Calculated properties

crystal  symmetry  system  expt.  functional  atomic volume [A^3/atom]
S  Cmme  -  S (Fddd): volume 25.32 Å³/atom (diffraction)  r2SCAN+D3(BJ)  24.3
tetragonal SnSi2  I41/amd, tetragonal  -2.25% (001) biaxial strain  -  r2SCAN  23.9